Calculated properties

trigonal ordered Zn0.5Hg0.5Se0.5Te0.5 [P3m1] by GGA-PBEsol => modulus of rigidity (Hill average) 18.12 GPa, Young's modulus (Voigt–Reuss–Hill average) 48.57 GPa, C11 75.12 GPa, C12 40.42 GPa, C13 32.99 GPa, C33 93.91 GPa
monoclinic ordered Sb2S1.5Te1.5 [C2/m] by MACE-MPA-0+D3(BJ) (machine-learned potential) => modulus of rigidity (Hill average) 11.78 GPa, Young's modulus (Voigt–Reuss–Hill average) 31.03 GPa, Poisson's ratio ν_H in the Hill approximation 0.317, longitudinal sound velocity v_l (polycrystalline) 2.801 km s⁻¹, speed of sound (shear waves, polycrystal) 1.450 km s⁻¹, Debye temperature (elastic) 158.0 K
rhombohedral CoPt3Si8 [R-3m] by PET-OMat-S (machine-learned potential) => modulus of rigidity (Hill average) 23.39 GPa, Young's modulus (Voigt–Reuss–Hill average) 66.60 GPa, C11 186.1 GPa, C12 112.1 GPa, C13 128.5 GPa, C33 204.1 GPa
orthorhombic silicon diselenide [Ibam] by PBEsol+D3(BJ) (remark: doubtful: it relaxed to a cell whose proportions differ from the given one's by over 8%) => modulus of rigidity (Hill average) 8.31 GPa, Young's modulus (Voigt–Reuss–Hill average) 22.01 GPa
tetragonal Sr2ZrNbO6 [P4/mmm] by SevenNet-0 (machine-learned potential) => modulus of rigidity (Hill average) 69.04 GPa, Young's modulus (Voigt–Reuss–Hill average) 180.7 GPa, C11 245.1 GPa, C12 142.7 GPa, C13 83.62 GPa, C33 303.8 GPa
cubic HfIr2 [Fd-3m] by PET-OMat-S (machine-learned potential) => modulus of rigidity (Hill average) 93.67 GPa, Young's modulus (Voigt–Reuss–Hill average) 249.7 GPa, C11 347.8 GPa, C12 199.5 GPa, C44 109.5 GPa, Poisson's ratio ν_H in the Hill approximation 0.333
tetragonal TiTaNbIr9 [P4mm] by MACE-MPA-0 (machine-learned potential) => modulus of rigidity (Hill average) 198.8 GPa, Young's modulus (Voigt–Reuss–Hill average) 502.8 GPa, C11 581.7 GPa, C12 245.1 GPa, C13 244.0 GPa, C33 571.7 GPa
rhombohedral ordered NiSn0.25Si0.75 [R3] by MACE-MPA-0 (machine-learned potential) => modulus of rigidity (Hill average) 25.34 GPa, Young's modulus (Voigt–Reuss–Hill average) 71.67 GPa, C11 210.6 GPa, C12 112.5 GPa, C13 104.5 GPa, C33 188.3 GPa
tetragonal AlBAs2 [P-4m2] by GGA-PBE => modulus of rigidity (Hill average) 61.26 GPa, Young's modulus (Voigt–Reuss–Hill average) 149.4 GPa, C11 175.7 GPa, C12 24.13 GPa, C13 56.29 GPa
trigonal In4Ga2P3Sb3 [P3m1] by PET-MAD-S 1.6 (machine-learned potential) => modulus of rigidity (Hill average) 25.17 GPa, Young's modulus (Voigt–Reuss–Hill average) 64.96 GPa, C11 82.43 GPa, C12 32.06 GPa, C13 32.44 GPa, C33 110.6 GPa
3C-silicon carbide [F-43m] by GGA-PBEsol => modulus of rigidity (Hill average) 187.1 GPa, Young's modulus (Voigt–Reuss–Hill average) 437.8 GPa, E − E(P63mc) 0.92 meV atom⁻¹, Poisson's ratio ν_H in the Hill approximation 0.170, theoretical Vickers hardness (H_v, empirical model) 28.25 GPa [measured: shear modulus 192 GPa (zinc blende (3C, beta), quoted earlier experiment), Young's modulus 440 GPa (3C), Poisson's ratio 0.17 (3C, 298 K, isotropic aggregate average from single-crystal elastic constants), Knoop hardness 2540 kgf/mm², or 24.91 GPa (beta, CVD, 500 g load)]
trigonal CaZnO2 [P3m1] by rigid-ion Morse (force field) => modulus of rigidity (Hill average) 8.96 GPa, Young's modulus (Voigt–Reuss–Hill average) 26.03 GPa, C11 106.7 GPa, C12 71.58 GPa, C13 82.90 GPa, C33 169.2 GPa